Within PET-OMat-S (machine-learned potential), Al3GaTe4 (I422) is found to have a volume of 28.8 Å³ per atom.

copper monoxide (P4$_2$/mmc) was studied in SevenNet-0 (machine-learned potential), where its volume equals 11.1 Å³ per atom. Experimentally, CuO (C2/c) has a volume of 9.85 Å³/atom (diffraction).

BiSbSeTe$_2$ (C2/m) was studied in PBE+D3(BJ), where its volume equals 30.8 Å³ per atom.

BiSi2NbO8 (I-4m2) was studied in PBE, where its volume equals 11.9 Å³ per atom.

Within PBEsol, Sn2GeC (P-4m2) is found to have a volume of 21.8 Å³ per atom.

Na$_4$GeO$_3$ (Cc) was studied in SevenNet-0 (machine-learned potential), where its volume equals 15.6 Å³ per atom.

TlAgI$_2$ (I4/mcm) was studied in WC, where its volume equals 31.8 Å³ per atom. Measurements on TlAgI2 (I4/mcm) find a volume of 33.30 Å³/atom (diffraction).

Within MACE-MPA-0+D3(BJ) (machine-learned potential), ZrPI (P3m1) is found to have a volume of 28.0 Å³ per atom.

Within PBE, FeNi (Cccm) is found to have a volume of 11.3 Å³ per atom. Experimentally, FeNi (P4/mmm) has a volume of 11.49 Å³/atom (diffraction).

Within PBEsol, Ga$_2$Ta$_3$ (P4/mbm) is found to have a volume of 16.4 Å³ per atom.

Within PBE, AuAl (P21/m) is found to have a volume of 17.7 Å³ per atom.

Within PBE+D4, BiSb$_3$Se$_2$S$_4$ (Cm) is found to have a volume of 25.0 Å³ per atom.

Within PET-MAD-S 1.6 (machine-learned potential), rhombohedral elemental antimony (R$\bar{3}$m) is found to have a volume of 31.7 Å³ per atom. In experiments on it, the volume is 30.20 Å³/atom (diffraction).

Within PBEsol, BiTaTe4 (Pmn21) is found to have a volume of 30.7 Å³ per atom.

2H-gold was studied in EAM (force field), where its volume equals 17.0 Å³ per atom. Experiment gives it a volume of 17.77 Å³/atom (diffraction).

Within PET-OMat-S (machine-learned potential), Pt$_2$GeSi (Pmma) is found to have a volume of 15.8 Å³ per atom.

Within MACE-MPA-0 (machine-learned potential), Ga$_5$AsSb$_4$ (I$\bar{4}$) is found to have a volume of 28.5 Å³ per atom.

Within r²SCAN, Sc (Fm-3m) is found to have a volume of 25.1 Å³ per atom. In experiments on it, the volume is 23.41 Å³/atom (diffraction).

GaCuSeTe (Cc) was studied in PBEsol, where its volume equals 24.2 Å³ per atom.

Within PBEsol, NiCo$_3$SiGe (Pm) is found to have a volume of 10.8 Å³ per atom.

wurtzite zinc telluride was studied in Stillinger-Weber (force field), where its volume equals 28.4 Å³ per atom. Measurements on it find a volume of 27.59 Å³/atom (diffraction).

Within r²SCAN, InScAl2O6 (Cm) is found to have a volume of 10.8 Å³ per atom.

Within MACE-MPA-0 (machine-learned potential), NaLaHfZrO6 (I-4) is found to have a volume of 13.7 Å³ per atom.

Within rigid-ion Morse (force field), titanium orthosilicate (Pmc2$_1$) is found to have a volume of 19.0 Å³ per atom.

Within PET-OMat-S (machine-learned potential), Cd$_2$Ba$_3$Sb$_4$ (C2/m) is found to have a volume of 36.1 Å³ per atom. Experiment gives it a volume of 34.31 Å³/atom (120 K, diffraction).

InAlP$_6$O$_{18}$ (P1) was studied in PBE, where its volume equals 13.0 Å³ per atom.

Within PBE, SiGe3C4 (P-43m) is found to have a volume of 11.8 Å³ per atom.

Ga$_2$InP$_2$As (Imm2) was studied in PET-OMat-S (machine-learned potential), where its volume equals 23.5 Å³ per atom.

Cs$_2$Ge$_2$I$_3$Br$_3$ (Cm) was studied in LDA, where its volume equals 35.2 Å³ per atom.

3R-zirconium(II) chloride was studied in PET-OMat-S+D3(BJ) (machine-learned potential), where its volume equals 21.0 Å³ per atom. As measured, ZrCl2 (R3m) has a volume of 21.33 Å³/atom (diffraction).

Within r²SCAN, TiAg$_2$K$_2$Te$_4$ (P4$_2$/mcm) is found to have a volume of 33.3 Å³ per atom.

Within PBE, CoRh (R$\bar{3}$m) is found to have a volume of 12.9 Å³ per atom.